Calculated properties

At the GGA-PBE level, a substitutional Nb impurity at the Ti site in Si1 Ti1 (space group Cmmm, No. 65) (1 of 16 replaced) shows an average DOS within approximately ±0.4 eV of the Fermi level of 0.621 states/eV per atom.

According to PBE0@PBE, the (100) surface of SrSbBr (space group Fdd2) (6.2 Å film) (remark: doubtful: the cells may differ in a second way, such as a distortion that only some of them made, so their differences needn't come from the stated change) has a theoretical E$_{g}$ of 1.2 eV.

According to PET-MAD-S 1.6 (machine-learned potential), the (11$\bar{2}$0) facet of C1 Nb1 Ta1 (space group P3m1, No. 156) (6.3 Å thick layer) has a surface energy σ of 3.6 J m-2.

According to r²SCAN, a substitutional Ga impurity at the Sn site (site 3 of 4) in Au3 Cu5 Sn8 (space group P2/m, No. 10) (6.25% Ga doping) has a lattice constant a of 5.216 Å, a cell parameter along the b axis of 4.188 Å, a lattice parameter c of 14.59 Å, an average distance from the impurity site to the 6 nearest atoms of 2.685 Å and a change in average atomic volume of -1.216 %.

At the GGA-PBE level, the neutral O vacancy in O3-NaCoO$_{2}$ (space group R$\bar{3}$m, No. 166) (28 atoms per supercell, pure elements as reference) (remark: doubtful: it includes the strain energy of another functional's geometry) shows a defect formation energy of 3.5 eV.

According to r2SCAN+D3(BJ), a neutral Te vacancy (site 5 of 6) in BiSb5Se3Te6 (space group Cm) (45-atom cell) has a mean outward relaxation of the nearest neighbours around the defect of -0.157 Å and a maximum change in position of a host atom of 0.399 Å.

At the GGA-PBE level, a substitutional vanadium impurity at the Ti site in Mn1 O8 Ti3 (space group P6$_{3}$mc, No. 186) (1 of 6 replaced) shows a lattice constant a of 5.895 Å, a lattice parameter c of 8.866 Å, an average distance from the impurity site to the 6 nearest atoms of 1.948 Å and a change in average atomic volume of -0.625 %.

At the r²SCAN level, a neutral Al-on-Ti antisite (site 1 of 2) in Ti2TaRuAl8 (space group Amm2) (36-atom cell, from the pure elements) (remark: doubtful: it includes the strain energy of another functional's geometry) shows a defect formation energy of 2.0 eV.

At the r²SCAN level, ordered PbTe$_{0.75}$S$_{0.25}$ (space group Pm$\bar{3}$m, No. 221) (remark: doubtful: the cell and its end members may not have kept one structure) shows a mixing energy relative to PbS and PbTe in the Fm$\bar{3}$m structure of 61.70 meV/atom.

Experiment gives Al2 Se3 (Cc) a volume of 24.63 Å³/atom (diffraction). At the r²SCAN level, Al2 Se3 (space group Cc, No. 9) shows an average volume per atom of 25 Å³ per atom.

According to GGA-PBE, thortveitite-type Cd$_{2}$V$_{2}$O$_{7}$ (remark: doubtful: it includes the strain energy of another functional's geometry) has a formation enthalpy of -1.9 eV atom⁻¹.

At the GGA-PBEsol level, the (010) facet of Mn1 Nb1 P1 (space group Pnma, No. 62) (3.6 Å thick layer) shows an electron work function of 4.4 eV.

At the GGA-PBE level, As substituting for Si (next to 3 Ni and 6 Pd) in Pd3Ni3GeSi2 (space group P3) (1 in 6) shows an average DOS within approximately ±0.4 eV of the Fermi level of 0.263 states/eV per atom.

In the lab, bulk Ga1 Sb1 (ZnS type, F-43m) shows a band gap of 0.7 eV (298 K). According to DFT-LDA, the (110) facet of Ga1 Sb1 (10.8 Å thick layer) has a theoretical smallest direct gap of 0.743 eV.

At the PBE+D4 level, the neutral Al vacancy (next to 3 As and 1 P) in ordered AlP$_{0.5}$As$_{0.5}$ (space group P3m1, No. 156) (periodic cell with 36 atoms) shows a theoretical width of the largest electronic gap close to E$_{F}$ of 1.432 eV and a theoretical E$_{LUMO}$ − E$_{HOMO}$ of 0.000 eV.

At the r2SCAN+D3(BJ) level, As substituting for Se (next to 2 Hf and 1 Ta) in HfZrTa2Se8 (space group P2/m) (12.5% As) shows an average DOS within approximately ±0.4 eV of the Fermi level of 0.302 states/eV per atom.

According to GGA-PBEsol, the (110) facet of ordered CuIn$_{0.5}$Al$_{1.5}$ (space group Fmm2, No. 42) (4.3 Å thick layer) has an electron work function of 4.5 eV.

According to PW91, the (001) facet of β-Co (20.8 Å thick layer) has a magnetization M of 1.7 μB per atom.

At the PET-OMAD-S (machine-learned potential) level, β-NaFeO2-type LiInSe$_{2}$ shows an average volume per atom of 26 Å³ per atom.

According to GGA-PBEsol, Ge6 Si1 Sn5 (space group P3m1, No. 156) has a B$_{0}$ of 55 GPa.

At the r²SCAN level, the neutral H vacancy in H6 Li1 Na1 Si1 (space group F$\bar{4}$3m, No. 216) (periodic cell with 36 atoms) shows a total spin moment m$_{s}$ of the cell of 1 Bohr magnetons and a highest spin moment of any atom of 0.109 Bohr magnetons.

At the GGA-PBE level, the (11$\bar{2}$0) facet of Co1 Fe1 Si4 (space group R$\bar{3}$m, No. 166) (3.8 Å thick layer) (remark: doubtful) shows an electron work function of 4.7 eV.

At the GGA-PBE level, the neutral Zr vacancy in Ruddlesden-Popper Ba$_{2}$ZrO$_{4}$ (35 atoms per supercell, pure elements as reference) shows a defect formation energy of 15.3 eV.

At the PET-OMat-S (machine-learned potential) level, the (100) facet of ordered In$_{0.4}$Al$_{0.6}$P$_{0.8}$As$_{0.2}$ (space group Imm2, No. 44) (6.0 Å thick layer) shows a surface energy σ of 0.7 J m-2.